First-principles data

Within SCAN, K2Na2SnO4 [C2/m, monoclinic] is found to have a calculated minimum direct band gap of 1.635 eV. Within HSE06 hybrid DFT, AlGaN2 [Cm, monoclinic] (remark: doubtful: it includes the strain energy of another functional's geometry) is found to have a ΔE_mix vs. P63mc AlN and P63mc GaN of 5.378 meV atom⁻¹. GeSnSSe [Cm] was studied in DFT-LDA (remark: doubtful: it includes the strain energy of another functional's geometry), where its formation energy equals -0.37 eV atom⁻¹. SrPtGe3 [Fmm2] was studied in r2SCAN+SOC, where its N(E) within ~0.4 eV of E_F equals 0.304 states/eV per atom. CuPS3 [P42/mnm] (at 2 GPa) was studied in r2SCAN meta-GGA (remark: without LO-TO splitting), where its highest Γ-point phonon frequency equals 580 1/cm. Mg2Zn3SSe4 [R3m, rhombohedral] was studied in r2SCAN meta-GGA, where its static dielectric constant ε_0 equals 8.4. Cd4SSeTe2 [P3m1, trigonal] was studied in r2SCAN meta-GGA, where its softest optical mode frequency at q = 0 (negative if unstable) equals 23.71 1/cm. chalcopyrite CuGaSe2 [I-42d] was studied in MS-B86bl, where its calculated band gap equals 0.25 eV. In the lab, CuGaSe2 (I-42d) shows a band gap of 1.65 eV (optical absorption). Hf2S [P63/mmc, hexagonal] was studied in HSE06 hybrid DFT (remark: without LO-TO splitting), where its highest Γ-point phonon frequency equals 326 1/cm. Within LDA+SOC, BaSr3O4 [Pm-3m, cubic] (ε_biax = -2% in the (001) plane) is found to have a softest optical mode frequency at q = 0 (negative if unstable) of -86.94 1/cm. Within DFT (PBEsol), LaRh2Zn3 [P6/mmm, hexagonal] (uniaxial [1-100] strain of +2%, laterally clamped) (remark: without LO-TO splitting) is found to have a highest Γ-point phonon frequency of 239 1/cm. LiScI4 [P2/m, monoclinic] was studied in rVV10, where its calculated band gap equals 1.38 eV. Within HSE03+SOC, BaZnGa2Al [I-4m2] is found to have an elastic tensor component C33 of 88.77 GPa, an elastic tensor component C44 of 53.12 GPa, a VRH Poisson's ratio of 0.189, a polycrystalline longitudinal sound velocity of 4.432 km/s, an aggregate shear-wave velocity V_S of 2.746 km/s and a Debye temperature from elastic wave velocities of 319.5 K. Within DFT-LDA, WMo2Se2Te4 [P3m1] (+1% biaxial strain in the (0001) plane) is found to have an average volume per atom of 23.5 Å³ per atom. Within r2SCAN+rVV10, TaZnAl2 [P4/mmm, tetragonal] is found to have an average volume per atom of 15.2 Å³ per atom. Within MACE-MPA-0 (machine-learned potential), Zn9Li [P4/mmm, tetragonal] is found to have a formation energy of -0.04 eV atom⁻¹. Within rVV10, GeInSbSe [P3m1, trigonal] is found to have a formation energy of -0.19 eV atom⁻¹. Within MS-PBEl, La2SbSe [C2/m] is found to have a N(E) within ~0.4 eV of E_F of 0.440 states/eV per atom. Within HSE06 hybrid DFT, Hg2STe [P-4m2, tetragonal] is found to have a calculated band gap of 0.00 eV. Within DFT (PBEsol), Ga2Te5 [I4/m, tetragonal] (+1.2% uniaxial strain parallel to [001]) is found to have a softest optical mode frequency at q = 0 (negative if unstable) of 58.94 1/cm. Ta2Mo3Ni [R-3m, rhombohedral] was studied in mBEEF (remark: doubtful: it includes the strain energy of another functional's geometry), where its formation energy equals 0.04 eV atom⁻¹. LiRuGa2 [Fm-3m, cubic] was studied in AM05, where its N(E) within ~0.2 eV of E_F equals 0.412 states/eV per atom and its Fermi velocity averaged over the Fermi surface equals 7.141 10⁵ m/s. zincblende MgSe (ε_biax = -1.2% in the (001) plane) was studied in HSE12, where its calculated band gap equals 3.96 eV. Experiment gives unstrained MgSe (zinc blende, F-43m) a band gap of 4.05 eV (300 K). Hf2Sn [P63/mmc, hexagonal] was studied in DFT (PBEsol), where its calculated band gap equals 0.00 eV. Within SG4, ZnBeSe2 [I-42d, tetragonal] is found to have a formation energy of -0.68 eV atom⁻¹. Hf4Au4InGa3 [P-43m, cubic] (at 2 gigapascals) was studied in HSE06 hybrid DFT, where its unit-cell edge length a equals 6.256 Å, its density equals 12.38 g/cm3, its average nearest-neighbor distance ⟨d_NN⟩ equals 2.694 Å, its shortest center-to-vertex distance in the Ga coordination polyhedron equals 2.694 Å, its longest Ga bond length in the first coordination shell equals 2.694 Å and its dilatation ΔV/V equals -1.461 %. β-MoSi2 [P6222] (+1.2% biaxial strain in the (10-10) plane) was studied in r2SCAN meta-GGA, where its strain energy per atom equals 6.109 meV atom⁻¹ and its mean in-plane normal stress in the tension-positive convention equals 6.007 GPa. graphite (C) [P63/mmc] (+1% uniaxial strain along [1-100]) was studied in HISS, where its calculated band gap equals 0.00 eV. Experiment gives unstrained C (graphite, P63/mmc) a band gap of 0.0 eV (0 K). Within r2SCAN meta-GGA, AgSn3 [R-3m] is found to have a density of 7.456 g/cm3, an average nearest-neighbor distance ⟨d_NN⟩ of 2.911 Å, a unit-cell edge length a of 4.325 Å and a mean Sn-site bond distance (CN = 6) of 3.007 Å. Sr2SCl2 [P-3m1] (on the lattice of Ca2SCl2) was studied in r2SCAN+D3(BJ), where its calculated minimum direct band gap equals 4.170 eV. Within r2SCAN meta-GGA, GaAl2As3 [I-4m2, tetragonal] (-2% uniaxial strain parallel to [001]) is found to have a unit-cell edge length a of 4.040 Å, a length of lattice vector c of 16.67 Å, a density of 4.254 g/cm3, an average nearest-neighbor distance ⟨d_NN⟩ of 2.450 Å, a shortest center-to-vertex distance in the Ga coordination polyhedron of 2.455 Å and a longest Ga bond length in the first coordination shell of 2.455 Å. TaCo2B4 [Immm, orthorhombic] was studied in HSE06 hybrid DFT, where its softest optical mode frequency at q = 0 (negative if unstable) equals 174.9 1/cm.